Simulation summary

PBEsol+DMFT gives trigonal Ni₄In₃Sn₂Sb (space group P3m1) (-2.4% biaxial strain parallel to (0001)) a largest lasting moment of a d shell in the paramagnet of 0.031 μB, a largest instantaneous moment of a d shell of 0.961 μB and a mass enhancement of the quasiparticles of 1.161. r2SCAN+D3(BJ) predicts that monoclinic C₁₈H₈N₄O₂ (space group C2/m) has a volume of 9.6 Å³/atom. As measured, it has a volume of 10.04 Å³/atom (296 K, diffraction). PBEsol gives cubic K₃MoS₄ (space group I4̄3m) a calculated band gap of 0.00 eV. LDA predicts that hexagonal ZrPo (space group P6₃/mmc) (+1.5% strain along the [11̄00] axis, no transverse cell relaxation) (remark: without LO-TO splitting) has a top optical phonon of 169 cm-1. N12 predicts that B20 FeSi (-4.5% (110) biaxial strain, out-of-plane dimension fixed) has an energy relative to the unstrained cell of 90.13 meV/atom and a mean in-plane stress, positive in tension of -32.18 GPa. PET-OMat-S (machine-learned potential) gives MoCrSb4 (space group Cm) (+2.4% biaxial strain in the (001) plane, other dimensions held) an energy relative to the unstrained cell of 8.242 meV/atom and a mean in-plane stress, positive in tension of 2.614 GPa. r²SCAN predicts that TaIr3Ga2 (space group P4/mmm) (at 5 GPa) has a calculated band gap of 0.00 eV. MACE-MPA-0 (machine-learned potential) gives orthorhombic Ti₃Ni₅Al₄ (space group Pmm2) (remark: doubtful: it relaxed to a cell whose proportions differ from the given one's by over 8%) a shear modulus (Hill average) of 48.74 GPa, a Young's modulus (Hill average) of 131.8 GPa, a Poisson's ratio (Hill average) of 0.352, a longitudinal speed of sound in a polycrystal of 6.148 km/s, a transverse speed of sound in a polycrystal of 2.937 km/s and an elastic Debye temperature of 414.6 K.